Calculations on trigonal TeAsBr (P3m1, #156) with DFT (LDA) yield a CBM effective mass of 0.21 m_e.
Calculations on trigonal Zn2Cd6Se5Te3 (P3m1, #156) with Stillinger-Weber (force field) yield a volume per atom of 28.5 Å³/atom.
In the lab, C3H6N10O3 (P1) at ambient pressure shows a volume of 9.53 Å³/atom (296 K, diffraction). Calculations on triclinic C3H6N10O3 (P1, #1) (at 6 GPa) with HSE06+D3(BJ) yield a volume per atom of 7.8 Å³/atom.
With DFT-HSE06, we obtain for cubic ReSTe (F-43m, #216) (-3% uniaxial strain along [110]) a theoretical minimum direct band gap of 0.849 eV.
Calculations on monoclinic Hf2V2S5Se3 (Pm, #6) with HLE17 yield a DOS within ~0.4 eV of EF of 0.412 states/eV per atom, a spin polarisation near the Fermi level of 64.96 % and a largest on-site spin moment of 1.788 μB.
With DFT (LDA), we obtain for rhombohedral zinc nitride Zn3N2 (R-3c, #167) a DOS within ~0.2 eV of EF of 0.045 states/eV per atom.
With BLYP, we obtain for tetragonal intermetallic Hf4NbFe5 (P4/mmm, #123) (no spin) (remark: doubtful: it includes the strain energy of another functional's geometry) an energy relative to the ferromagnetically initialized state of 23.12 meV per Fe atom.
Calculations on monoclinic Si2H7NS (Cc, #9) (+1.5% biaxial strain in the (001) plane) with rVV10 (remark: doubtful) yield a hole conductivity effective mass (directional harmonic mean) of 1.972 m_e.
With vdW-DF-C09, we obtain for NaCN (Cc) (at 0.5 GPa) a theoretical band-gap energy of 4.84 eV.
With TM, we obtain for triclinic titanium silver fluoride TiAgF6 (P-1, #2) (remark: doubtful: it includes the strain energy of another functional's geometry) a formation energy from the elements of -2.56 eV per atom.
Calculations on Ga4PBi3 (P-43m) with DFT-PBEsol yield a R at 589 nm of 43.12 %, a 589 nm refractive index of 3.904, a k (589 nm) of 1.846, a 193 nm refractive index of 0.757 and a k (193 nm) of 2.125.
With DFT-PBEsol, we obtain for In4MgS3 (P2/c) a volume per atom of 23.3 Å³/atom.